Calculations on Mg1 S2 Se2 Zn3 (space group P3m1) with rSCAN yield a calculated lowest direct bandgap of 2.105 eV.
With r2SCAN+rVV10, we obtain for Bi1 In4 P2 Sb1 (space group Cm) a DOS near E$_{F}$ (about ±0.2 eV) of 0.055 states/eV per atom.
Calculations on TaMoCo6 (space group P4/mmm) (+4.5% biaxial strain in the (001) plane, other dimensions held) with EAM (force field) yield a ΔE vs. the undeformed cell of 54.97 meV atom⁻¹ and an average of the two in-plane principal stresses (tension taken as positive) of 14.43 GPa.
With r²SCAN, we obtain for Cd3 Mn2 O5 (space group P-1) a magnetic moment of 0.00 Bohr magnetons per atom.
With SevenNet-0 (machine-learned potential), we obtain for O6 Sn1 Sr1 Ti2 (space group Fm-3m) a heat of formation of -2.70 eV atom⁻¹.
With GGA-PBEsol, we obtain for Hf2 O9 Sr3 Zr1 (space group P4/mmm) (under biaxial strain of -3% in the (001) plane) a directionally averaged hole effective mass (harmonic mean) of 1.219 mₑ, a ΔE vs. the undeformed cell of 36.04 meV atom⁻¹ and an average of the two in-plane principal stresses (tension taken as positive) of -14.56 GPa.
With MACE-MPA-0+D3(BJ) (machine-learned potential), we obtain for In4 S1 Se2 Te1 (space group P3m1) a C$_{44}$ of 7.37 GPa and a VRH Poisson's ratio of 0.292.
Calculations on ordered Ge$_{0.125}$Si$_{0.875}$ (space group Cmm2) (1.5 GPa) with PET-OMAD-S (machine-learned potential) yield an atomic volume of 21.1 Å³ per atom.
Calculations on a 2D slab of Cu1 I1 with HSE yield a calculated E$_{g}$ of 3.44 eV.
With MACE-MPA-0 (machine-learned potential), we obtain for ordered Mg$_{0.5}$Zn$_{0.5}$O (space group Pm) (+1.5% [001]/[010] shear strain) a ΔE vs. the undeformed cell of 0.337 meV atom⁻¹ and a shear stress component of 0.586 GPa.
With GGA-PBE, we obtain for Hf2 O8 Si1 Sn1 (space group I-4m2) an average electron effective mass of 0.56 mₑ.
Calculations on LiNi6Sn4 (space group R-3m) with GGA-PBE yield a magnetic moment of 0.00 Bohr magnetons per atom.
Calculations on Cs1 O1 S1 Sc1 (space group Pmm2) with GGA-PBE yield a heat of formation of -1.99 eV atom⁻¹.
Calculations on SnCdO2 (space group P4mm) with LDA yield a heat of formation of -1.04 eV atom⁻¹.
With LDA, we obtain for Ag2 Au1 Co1 (space group Pmm2) (spins antiparallel between neighbouring (001) planes) (remark: doubtful: it includes the strain energy of another functional's geometry) a total energy with respect to the ferromagnetically initialised solution of 8.86 meV per Co atom.
With GGA-PBEsol, we obtain for Mn6 Sc1 Si3 Sn3 (space group P-6m2) (under biaxial strain of +1.2% in the (0001) plane) a length of lattice vector a of 5.153 Å, a lattice constant c of 8.462 Å, a crystal density of 6.954 g/cm^3, a mean nearest-neighbour (NN) spacing of 2.572 Å, a d$_{min}$(Mn–first shell) of 2.504 Å and a longest Mn bond length in the first coordination shell of 2.669 Å.
With LAK, we obtain for Hg2 S2 Se1 Sn2 Te1 (space group Pmm2) a DOS near E$_{F}$ (about ±0.4 eV) of 0.302 states/eV per atom.
Calculations on a sheet of WMoS2Se2 (+2.25% biaxial strain in its plane) with GGA-PBEsol yield an average electron effective mass of 0.37 mₑ.
Calculations on Ba1 Cd2 Sb2 (space group P-3m1) with GGA-PBEsol yield a C$_{44}$ of 8.70 GPa, a VRH Poisson's ratio of 0.338, a longitudinal sound velocity v$_{l}$ (polycrystalline) of 3.168 km s⁻¹, a polycrystalline transverse sound velocity of 1.569 km s⁻¹ and a θ$_{D}$^el of 165.8 K.
Calculations on L12 Fe$_{3}$Ga with CHGNet 0.3.0 (machine-learned potential) yield an atomic volume of 12.0 Å³ per atom. Measurements on it find a volume of 12.67 Å³/atom (diffraction).
Calculations on cubic perovskite SrFeO$_{3}$ with MS2 (remark: doubtful: the k-mesh, or the interpolation on it, may be too coarse) yield a max. atomic spin moment m$_{s}$ of 2.917 μ_B. Experimentally, it has an ordered moment of 2.7 μB (perovskite, for Fe, 77 K, helical spin structure).
With PET-MAD-S 1.6 (machine-learned potential), we obtain for Sn2GePb (space group P3m1) an atomic volume of 33.8 Å³ per atom.
Calculations on Ag1 Cu2 Sb1 (space group F-43m) (2 GPa) with GGA-PBEsol (remark: without LO-TO splitting) yield an ω$_{max}$(Γ) of 137 cm⁻¹.
With PET-OMat-S (machine-learned potential), we obtain for TaGe (space group F-43m) a C$_{11}$ of 89.62 GPa, a C$_{12}$ of 88.97 GPa and a C$_{44}$ of -15.80 GPa.